Calculated properties

ordered CuGa0.5Al0.5Se2 (No. 39) (+3.6% biaxial strain in the (001) plane) was studied in PET-OMat-S (machine-learned potential), where its volume equals 23.1 Å³ per atom.
Within GAM, Al6N2P3As (No. 156) (at 4 GPa) is found to have a computed band gap of 0.00 eV.
FeZn3O4 (No. 38) (spins up-up-down) was studied in r²SCAN, where its net magnetic moment equals 0.18 μB per atom.
K4NiPdS4 (C2/m) was studied in HSE, where its computed smallest direct gap equals 2.822 eV.
Zr7W6O30 (No. 143) (on the lattice of Ti7W6O30) was studied in MACE-MPA-0 (machine-learned potential), where its lowest optical phonon at the zone centre (negative if imaginary) equals 38.94 cm⁻¹.
Within GGA-PBEsol, CoCu2 (No. 164) (-3% biaxial strain in the (0001) plane) is found to have a strain normal to the (0001) plane of 1.964 %.
Rb2Ag2ZrSe4 (No. 21) (at 1 GPa) was studied in r²SCAN (remark: doubtful), where its hole mass (harmonic mean over directions) equals 0.996 m_e.
Mg6MnAs2 (No. 143) was studied in r²SCAN (remark: doubtful), where its energy relative to the P-62m order with 50% unlike pairs equals 39.15 meV/atom.
cinnabar-type HgSe (+1.2% shear strain between [11-20] and [1-100]) was studied in r2SCAN+D3(BJ) (remark: doubtful: two programs disagree under rev-vdW-DF2), where its mean distance to the nearest neighbour equals 2.527 Å, its shortest distance from Se to its first shell of neighbours equals 2.527 Å and its longest distance from Se to its first shell of neighbours equals 2.529 Å.
CaSnS2 (No. 123) was studied in GGA-PBEsol, where its shear modulus (Hill average) equals 33.15 GPa, its Young's modulus (Hill average) equals 84.39 GPa, its energy relative to the P21/m structure equals -21.58 meV/atom, its Poisson's ratio (Hill average) equals 0.273, its longitudinal speed of sound in a polycrystal equals 5.149 km/s and its transverse speed of sound in a polycrystal equals 2.879 km/s.
Within GGA-PBEsol, Fe3MnNi8 (C2/m) is found to have a mean distance from the Mn site to its 12 nearest neighbours of 2.488 Å.
HgS (No. 194) was studied in HSE, where its computed band gap equals 0.41 eV. When HgS (P3221) is measured, the band gap is 2.0 eV.
AuTlCl4 (No. 12) was studied in DFT-LDA (remark: doubtful: it includes the strain energy of another functional's geometry), where its formation energy equals -0.66 eV per atom.
ordered CdSe0.25Te0.25S0.5 (No. 38) (-1.6% biaxial strain in the (100) plane) was studied in HSE06@PBE, where its computed smallest direct gap equals 1.215 eV.
Within GGA-PBEsol, beta-Al2TiO5 (+1.2% biaxial strain in the (001) plane) is found to have a computed smallest direct gap of 3.193 eV.
Within GGA-PBEsol, Ba4CuAuAs2 (P4/mmm) is found to have a formation energy of -0.74 eV per atom.